r2SCAN+SOC gives rocksalt indium nitride a bulk modulus K of 190 GPa. In experiments on it, the bulk modulus is 170 GPa. PET-MAD-S 1.6+D3(BJ) (machine-learned potential) gives Al4TeSeS2 (P3m1) a bulk modulus K of 30 GPa.